Simulation summary

CuScTe2 in P3m1, no. 156, -2% uniaxial strain along [11-20] by DFT (PBE) (remark: without LO-TO splitting) -> highest-frequency Γ mode without LO–TO splitting 222 cm-1
Zn2TeSe in P-4m2 by DFT (PBE) (remark: without LO-TO splitting) -> highest-frequency Γ mode without LO–TO splitting 182 cm-1
ordered Sn0.5Ge0.5O2 in Cmmm, no. 65 by PET-MAD-S 1.6 (machine-learned potential) (remark: without LO-TO splitting) -> highest-frequency Γ mode without LO–TO splitting 802 cm-1
ordered Mg0.5Zn0.5O in R3m, no. 160, +2.4% uniaxial strain along [11-20] by DFT (PBE) (remark: without LO-TO splitting) -> highest-frequency Γ mode without LO–TO splitting 524 cm-1
tungsten tetraboride in Immm, no. 71, +0.75% biaxial strain in the (001) plane by DFT (PBEsol) (remark: without LO-TO splitting) -> highest-frequency Γ mode without LO–TO splitting 863 cm-1
Cd4Zn4Te7Se in P3m1 by PET-OMat-S (machine-learned potential) (remark: without LO-TO splitting) -> highest-frequency Γ mode without LO–TO splitting 179 cm-1
Ni3Pt3Fe2 in Cmmm, no. 65 by EAM (force field) (remark: without LO-TO splitting) -> highest-frequency Γ mode without LO–TO splitting 266 cm-1
Al2YLaO6 in P4/mmm, no. 123 by SevenNet-l3i5 (machine-learned potential) (remark: without LO-TO splitting) -> highest-frequency Γ mode without LO–TO splitting 746 cm-1
AlGaAsSb in P3m1, no. 156 by DFT (PBE) (remark: without LO-TO splitting) -> highest-frequency Γ mode without LO–TO splitting 311 cm-1
ordered HgS0.5Se0.5 in R3m, no. 160, on the lattice of Cd2SSe by MACE-MPA-0 (machine-learned potential) (remark: without LO-TO splitting) -> highest-frequency Γ mode without LO–TO splitting 230 cm-1
Na6SbBi in P-6m2, no. 187 by PET-MAD-S 1.6 (machine-learned potential) (remark: without LO-TO splitting) -> highest-frequency Γ mode without LO–TO splitting 198 cm-1
GeSi5 in P3m1, no. 156, at 1 GPa by GFN1-xTB (tight binding) (remark: without LO-TO splitting) -> highest-frequency Γ mode without LO–TO splitting 452 cm-1
WC-type NbN in P-6m2, +3% uniaxial strain along [1-100], other dimensions held by DFT (PBEsol) (remark: without LO-TO splitting) -> highest-frequency Γ mode without LO–TO splitting 519 cm-1
ZnCdSSe in P3m1, no. 156 by DFT (PBEsol) (remark: without LO-TO splitting) -> highest-frequency Γ mode without LO–TO splitting 279 cm-1
SnGeSi2O8 in P2/m, no. 10, +1% uniaxial strain along [010] by DFT (PBE) (remark: without LO-TO splitting) -> highest-frequency Γ mode without LO–TO splitting 862 cm-1
CdSrF4 in R-3m, no. 166 by DFT (PBE) (remark: without LO-TO splitting) -> highest-frequency Γ mode without LO–TO splitting 317 cm-1
thallium indium sulfide-III, +2% biaxial strain in the (11-20) plane by WC (remark: without LO-TO splitting) -> highest-frequency Γ mode without LO–TO splitting 281 cm-1
cubic aluminium antimonide by DFT (r2SCAN) (remark: without LO-TO splitting) -> highest-frequency Γ mode without LO–TO splitting 315 cm-1; vs measured: highest zone-centre phonon = 319 cm⁻¹ (infrared reststrahlen reflectivity)
SnGe in F-43m, at 4.5 GPa by DFT (PBEsol) (remark: without LO-TO splitting) -> highest-frequency Γ mode without LO–TO splitting 250 cm-1
K3Cl2I in P-6m2 by DFT-LDA (remark: without LO-TO splitting) -> highest-frequency Γ mode without LO–TO splitting 195 cm-1
ordered SnS0.5Se0.5 in P3m1, no. 156, on the lattice of Pb2SSe by SevenNet-0 (machine-learned potential) (remark: without LO-TO splitting) -> highest-frequency Γ mode without LO–TO splitting 174 cm-1
zinc-blende GaP in F-43m by DFT-LDA (remark: without LO-TO splitting) -> highest-frequency Γ mode without LO–TO splitting 364 cm-1; vs measured: highest zone-centre phonon = 367 cm⁻¹ (zinc blende, Raman spectroscopy)
Al2FeLaO6 in Fm-3m, no. 225 by PET-OMat-S (machine-learned potential) (remark: not the ground state; without LO-TO splitting) -> highest-frequency Γ mode without LO–TO splitting 792 cm-1
CuAu-ordered In0.5Ga0.5Sb, +5.4% shear strain between [100] and [001] by MACE-MPA-0 (machine-learned potential) (remark: without LO-TO splitting) -> highest-frequency Γ mode without LO–TO splitting 196 cm-1
Pb2HfTiO6 in P4mm, +0.75% biaxial strain in the (100) plane by DFT (PBE) (remark: without LO-TO splitting) -> highest-frequency Γ mode without LO–TO splitting 740 cm-1
Mo2TiN3 in P-6m2, no. 187 by DFT (PBE) (remark: without LO-TO splitting) -> highest-frequency Γ mode without LO–TO splitting 590 cm-1
ceria (ceric oxide) by DFT-LDA (remark: without LO-TO splitting) -> highest-frequency Γ mode without LO–TO splitting 445 cm-1; vs measured: highest zone-centre phonon = 464 cm⁻¹ (cubic fluorite, ceramic, 300 K, Raman scattering)
Cd3BeS2Se2 in P3m1, no. 156 by PET-OMAD-S (machine-learned potential) (remark: without LO-TO splitting) -> highest-frequency Γ mode without LO–TO splitting 565 cm-1
ordered Cd0.8Hg0.2S in I-4, no. 82 by DFT (PBE) (remark: without LO-TO splitting) -> highest-frequency Γ mode without LO–TO splitting 280 cm-1
ZnCd2SeTe2 in P3m1, no. 156 by PET-OMAD-S (machine-learned potential) (remark: without LO-TO splitting) -> highest-frequency Γ mode without LO–TO splitting 189 cm-1
NbTaK2O6 in P4/mmm, no. 123 by DFT-LDA (remark: without LO-TO splitting) -> highest-frequency Γ mode without LO–TO splitting 863 cm-1
palladinite (palladous oxide) by PET-OMat-S (machine-learned potential) (remark: without LO-TO splitting) -> highest-frequency Γ mode without LO–TO splitting 604 cm-1; vs measured: highest zone-centre phonon = 651 cm⁻¹ (single crystal, polarized Raman scattering)